DFT results

## Pb3S5SeZn3 in P3m1, trigonal
LDA results
calculated bandgap: 0.48 eV

## Y2GeSnO7 in Cm, -2.25% biaxial strain in the (010) plane
GGA-PBE results
cell length a: 6.760 Å
b-axis length: 9.683 Å
cell parameter along the c axis: 5.159 Å
mass per unit volume: 4.828 g cm⁻³
average nearest-neighbor distance: 1.919 Å
distance from germanium to the closest atom in its first coordination shell: 1.741 Å

## ordered Ba0.5Sr0.5O in P4/mmm, tetragonal, pressurized to 3 GPa
HSE06@PBE results
calculated smallest valence-to-conduction band gap at the same k-point: 3.603 eV

## Al7BN8 in P3m1, trigonal
HSE06@PBE results
calculated smallest valence-to-conduction band gap at the same k-point: 5.228 eV

## YGaN2 in R-3m
PET-OMAD-S+D3(BJ) (machine-learned potential) results
remark: doubtful: the cell is unstable against strain in DFT
C44: 63.55 GPa
ν_VRH: 0.373
longitudinal wave velocity of the polycrystalline aggregate: 6.074 km s⁻¹
S-wave velocity of the polycrystalline material: 2.737 km s⁻¹
elastic-constant Debye temperature TD: 407.0 K

## Co2Cu in I4/mcm
GGA-PBE results
DOS within ~0.2 eV of EF: 1.078 states/eV per atom
electron spin polarization in an energy window around EF: -69.29 %
largest atomic spin magnetic moment: 1.687 μB

## BiGe2Nb2Sb in P4mm, tetragonal
LDA results
calculated bandgap: 0.00 eV

## Cu2Fe4O17V6 in Cm, monoclinic
r²SCAN results
largest atomic spin magnetic moment: 3.600 μB

## EuSrAsI in R3m, +4.5% shear strain between [1-100] and [0001]
GGA-PBEsol results
net magnetic moment μ: 1.75 μB per atom

## NiCu5 in C2/m
GGA-PBEsol results
volume per atom: 11.1 Å³/atom

## FeNbO6Pb2 in P4/mmm, tetragonal
GGA-PBEsol results
net magnetic moment μ: 0.39 μB per atom

## Hf2O6PbSr in P4/nbm, tetragonal
GGA-PBEsol results
mass per unit volume: 9.168 g cm⁻³
average nearest-neighbor distance: 2.176 Å
cell length a: 5.724 Å
cell parameter along the c axis: 8.267 Å

## cubic Laves phase HfV2
r²SCAN results
DOS within ~0.2 eV of EF: 2.411 states/eV per atom

## Ga6GdNa in P4/mmm, tetragonal
MACE-MPA-0 (machine-learned potential) results
E_form: -0.26 eV/atom

## zirconium(IV) sulfide (ZrS2) in P-3m1, trigonal, -1.5% equibiaxial strain in (0001), other strain components zero
PBE+D3(BJ) results
directionally averaged hole effective mass (harmonic mean): 0.568 m_e
E(ε) − E(0): 5.386 meV atom⁻¹
average in-plane stress (tensile positive): -2.615 GPa

## InGa3TeSe3 in P3m1, +1.5% biaxial strain in the (0001) plane, other dimensions held
PBE+D3(BJ) results
lowest zone-center optical phonon frequency (negative if imaginary): 17.29 1/cm

## MoPtS4 in Imma, orthorhombic
GGA-PBE results
DOS within ~0.4 eV of EF: 0.566 states/eV per atom

## Ge2NiPd in Pmn21, orthorhombic, biaxially strained by -1.5% in the (001) plane
GGA-PBEsol results
volume per atom: 14.4 Å³/atom

## magnetite (ferroferric oxide)
GGA-PBEsol results
volume per atom: 10.1 Å³/atom
lab value: volume 10.58 Å³/atom (diffraction)

## Ag3Au3Sb2 in P-6m2, hexagonal
PET-OMat-S (machine-learned potential) results
E_form: 0.01 eV/atom

## AlB4Nb in Pmmm, orthorhombic, biaxially strained by +1.2% in the (100) plane
GGA-PBE results
calculated bandgap: 0.00 eV

## zirconium orthosilicate (ZrSiO4) in F-43m, cubic
GGA-PBEsol results
lowest zone-center optical phonon frequency (negative if imaginary): 48.98 1/cm
average high-frequency dielectric constant: 2.317
static refractive index n(0) averaged over directions: 1.522
extraordinary minus ordinary refractive index: 0.000
lab value: ZrSiO4 (phase not stated): electronic permittivity 3.8 (refractive index squared); ZrSiO4 (zircon, I41/amd): refractive index 1.93 (at 589 nm, single value listed), size of the birefringence 0.059 (high-type zircon)

## TaAs in I41md
r²SCAN results
bulk modulus: 188 GPa

## InNa in Fd-3m, cubic
GGA-PBE results
lowest zone-center optical phonon frequency (negative if imaginary): 90.36 1/cm